Computed values

Compound	Symmetry	System	Theory	Remark	Calculated energy gap [eV]	experiment
Cd5S2SeTe2	I-4m2	+2.4% uniaxial strain along [001], other dimensions held	PBE+D3(BJ)	-	0.30	-
K2As2SnS6	P-3	-	HSE03	-	1.89	band gap 1.89 eV (powder, diffuse reflectance)
LaLuAl2O6	R32	(0001)-plane biaxial strain: -2.4%	rSCAN	-	5.29	-
In2Ga3AlAs6	P3m1	-	r2SCANh	-	0.81	-
Cs2NaInF6	Fm-3m	-	HSE06@PBE	-	7.48	-
CrTiCN	P4/mmm	-3% uniaxial strain along [100]	PBE	not the ground state	0.00	-
SnSi5C6	P3m1	(10-10)-plane biaxial strain: +1.5%	HSE06@PBE	-	1.59	-
Au3Sn	P-6m2	-	LDA	-	0.00	-
GaScO3	R3c	-	PBE	-	3.57	-
LaTeF	P4/nmm	-	PBE+D3	-	0.49	-
MoW3	Fm-3m	(001)-plane biaxial strain: -2%	optB88-vdW	-	0.00	-
Pt4S3Se5	P3m1	-	MS2	-	0.00	-
SrHfO3 (strontium hafnium oxide)	Imma	-	HSE06	-	5.58	SrHfO3 (cubic perovskite, Pm-3m): band gap 6.1 eV
CuBr (cuprous bromide)	-	ultrathin sheet, cell parameters taken from CuI	HSE06	-	3.18	-
RbOH (rubidium hydroxide)	Cmcm	-	PW91	-	2.94	-
cubic barium titanium oxide	-	-	PBE	-	1.74	band gap 3.41 eV (thermal gap from high-temperature equilibrium conductivity (above 600 C), conductivity minimum vs PO2)
CdMgGe2O6	R3	-	HSE06@PBE	-	3.87	-
TaVN2	P-6	-	LDA	-	0.00	-
Sn2Si3Ge5	I-4m2	(100)-plane biaxial strain: -1.5%	PBEsol	-	0.00	-
Ba2ZnBi2	Ibam	(010)-plane biaxial strain: -3%	HSE06@PBE	doubtful: the step to a band edge, which was taken from another method's bands, may not hold here	0.51	-
TaWN2	Pmm2	(001)-plane biaxial strain: +1.5%	PBE	-	0.00	-
AsSbSTe2	-	ultrathin sheet, -1.5% in-plane biaxial strain	LAK	-	1.05	-
La5YO9	P3m1	-	HSE06@PBE	-	5.78	-
KCuCrN2	P-4m2	-	PBE	-	0.00	-